| compound | symmetry | case | theory | result | experiment |
|---|---|---|---|---|---|
| Fe2P-type Pd2Ge | - | +3% biaxial strain in the (0001) plane | SevenNet-l3i5 (machine-learned potential) | elastic strain energy 3.488 meV atom⁻¹; mean in-plane stress σ∥ (positive = tensile) 1.080 GPa | - |
| Hf1 Ni1 Pt2 | I4/mmm, #139 | - | hybrid DFT (HSE06) | density of states within about 0.2 eV of the Fermi energy 0.301 states/eV per atom; average vF 6.119 10⁵ m/s | - |
| CeAu2Al | Fm-3m | - | TASK | calculated Eg 0.00 eV | - |
| As1 Ba1 Ru1 | P4/nmm, #129 | - | hybrid DFT (HSE06) | density of states within about 0.2 eV of the Fermi energy 0.489 states/eV per atom | - |
| nickel tantalate (NiTa2O6) | C2/m, #12 | - | LC-ωPBE | net magnetic moment μ 0.22 μ_B/atom | - |
| ilmenite-type magnesium metagermanate | - | -2% uniaxial strain along [0001] | CHGNet 0.3.0+D3(BJ) (machine-learned potential) | elastic strain energy 2.074 meV atom⁻¹; axial stress under uniaxial loading (tensile positive) -3.391 GPa | - |
| B2 Hf1 Ta1 | Amm2, #38 | - | DFT (r2SCAN) | mass per unit volume 13.18 g/cm^3; average nearest-neighbor distance 2.154 Å; a-axis lattice constant 3.158 Å; cell length b 3.374 Å; c lattice constant 9.015 Å; mean Ta-site bond distance (CN = 6) 2.422 Å | - |
| NaMg4SbBi2 | P4/mmm | - | HISS | calculated Eg 0.93 eV | - |
| Br1 H1 O1 Th1 | R-3m, #166 | - | rVV10 | compression modulus 49 GPa | - |
| LuAgZn2 | Fm-3m | - | r2SCAN+SOC | formation energy per atom -0.26 eV/atom | - |
| Ir1 Mg1 Ti1 Tl1 | F-43m, #216 | - | DFT (r2SCAN) | formation energy per atom -0.23 eV/atom | - |
| HfIr3 | Pm-3m | at 2 GPa | DFT (r2SCAN) | volume 15.2 A^3/atom | HfIr3 (Pm-3m) at ambient pressure: volume 15.13 Å³/atom (diffraction) |
| 2H-tungsten(IV) selenide | - | +4.5% biaxial strain in the (0001) plane | evGW@r2SCAN | calculated Eg 0.91 eV | unstrained WSe2 (layer-type, P63/mmc): band gap 1.2 eV |
| zinc-blende SnGe | - | - | DFT (r2SCAN) | a-axis lattice constant 6.128 Å; mass per unit volume 5.524 g/cm^3; average nearest-neighbor distance 2.653 Å; minimum first-shell distance around Ge 2.653 Å; longest Ge–X distance (X = first-shell neighbor) 2.653 Å | - |
| Ga1 N2 Y1 | P2/m, #10 | - | r2SCAN+D3(BJ)-ATM | mean clamped-ion dielectric constant 8.639; n∞ (orientational average) 2.939 | - |
| Al1 Zr2 | I4/mcm, #140 | +3% uniaxial strain along [100] | rSCAN | density of states within about 0.2 eV of the Fermi energy 1.097 states/eV per atom | - |